First-principles data

| Formula | Symmetry | Case | Method | Remark | Result | observed |
|---|---|---|---|---|---|---|
| orthorhombic Fe$_{3}$Co$_{3}$Pb$_{2}$C$_{2}$ | Pmmm | +1% (100) biaxial strain | DFT (PBEsol) | - | cell volume per atom 12 Å³ per atom | - |
| monoclinic SiGeAs$_{2}$O | P2$_{1}$ | - | HSE06@PBE | - | computed direct gap E$_{g}$,dir 1.803 eV | - |
| tetragonal ordered Cd$_{0.5}$Zn$_{0.5}$C$_{2}$N$_{2}$S$_{2}$ | I$\bar{4}$ | [001] axis strained uniaxially by +2.4% | DFT (PBEsol) | doubtful | electron effective mass m* 2.53 mₑ | - |
| BiAlO3 | R3m | -1.5% biaxial strain in the (0001) plane | PBE+D3(BJ) | - | computed energy gap 2.6 eV | - |
| L12 MgAg$_{3}$ | - | +0.5% (001) biaxial strain | optB88-vdW | - | cell volume per atom 18 Å³ per atom | unstrained MgAg3 (Pm-3m): volume = 17.34 Å³/atom (diffraction) |
| tetragonal ZrGeO$_{4}$ (zirconium germanate) | P$\bar{4}$m2 | 12 GPa | DFT (PBEsol) | doubtful | m$_{h}$* (harmonic average over directions) 2.117 mₑ | - |
| trigonal Hf$_{2}$ZrSe$_{6}$ | P$\bar{3}$m1 | - | HSE06@PBE | - | computed energy gap 0.9 eV | - |
| 2H-germanium | - | (0001) plane strained biaxially by +1.5%, remaining dimensions unchanged | DFT (r2SCAN) | doubtful; without LO-TO splitting | maximum zone-center phonon frequency (no LO-TO splitting) 293 cm⁻¹ | unstrained Ge (4-layer polytype, P63/mmc): highest zone-centre phonon = 299 cm⁻¹ (powder, Raman) |